Simulation summary

[DFT (r2SCAN)] VMoSe2Te2 (P3m1), tantalum replacing vanadium, 1 of 4 replaced: density of states within about 0.4 eV of the Fermi energy = 0.186 states/eV per atom, spin polarisation of the electronic states near the Fermi level = -5.74 %, total spin magnetic moment of the cell = 3.864 μ_B, maximum spin magnetic moment on a single atom = 1.287 μ_B
[hybrid DFT (HSE06)] perovskite scandium chromite (remark: not the ground state): maximum spin magnetic moment on a single atom = 2.562 μ_B; vs experiment: ordered moment = 2.7 μB (for Cr, at 1.5 K, by neutron diffraction, on a powder)
[DFT (LDA)] Rh4TiMg3 (10-10) (R-3m), 3.8 Å slab (remark: doubtful: it includes the strain energy of another functional's geometry): surface energy = 2.33 J/m^2
[r2SCAN+rVV10+SOC] InRbP (010) (C2/m), 4.2 Å slab: calculated min. direct gap = 0.710 eV